Computed values

Ti₃C₂Ge (P6₃/mmc), -3% axial strain along [11̄00] at fixed cross-section by DFT-PBE => density of states within about 0.4 eV of the Fermi energy 0.305 states/eV per atom
tungsten titanium vanadium oxide WTi₂VO₈ (C222) by SCAN => density of states within about 0.4 eV of the Fermi energy 0.337 states/eV per atom, spin polarization ratio near the Fermi energy 53.69 %, highest spin magnetic moment among all atomic sites 1.971 Bohr magnetons
Ge₄Si₅C₅ (Cm), [100] axis strained uniaxially by -1.2% by DFT-r2SCAN => density of states within about 0.4 eV of the Fermi energy 0.091 states/eV per atom, strain energy per atom 1.370 meV atom⁻¹, uniaxial stress σ (positive in tension) -2.725 GPa
Na9Sn4 (Cmcm), +4.5% shear strain between [010] and [001] by vdW-DF => density of states within about 0.4 eV of the Fermi energy 0.286 states/eV per atom
Ge₉Sn₂Si (Cm), [001] axis strained uniaxially by +0.75% by DFT (LDA) => density of states within about 0.4 eV of the Fermi energy 0.057 states/eV per atom, strain energy per atom 0.453 meV atom⁻¹, uniaxial stress σ (positive in tension) 0.806 GPa
BaScIr6Si4 (P6/mmm) by DFT-PBEsol (remark: doubtful) => density of states within about 0.4 eV of the Fermi energy 0.333 states/eV per atom
ordered Hf₀.₂₅Zr₀.₂₅Ti₀.₅W₂ (P3m1), biaxial ε∥ = +2.4%, (0001) plane by DFT (LDA) => density of states within about 0.4 eV of the Fermi energy 0.611 states/eV per atom
iron oxide FeO (I4̄m2), at 4.5 gigapascals by revPBE => density of states within about 0.4 eV of the Fermi energy 1.069 states/eV per atom, highest spin magnetic moment among all atomic sites 2.745 Bohr magnetons [measured: FeO (Fm-3m): ordered moment = 4.03 μB (for Fe, for the composition Fe₀.₉₉O, at 8 K, by neutron diffraction, on a powder)]